crystal, method, volume [Å³ per atom], experiment
cotunnite-type SrH2, GGA-PBE, 14.9, "volume = 14.93 Å³/atom (293 K, diffraction)"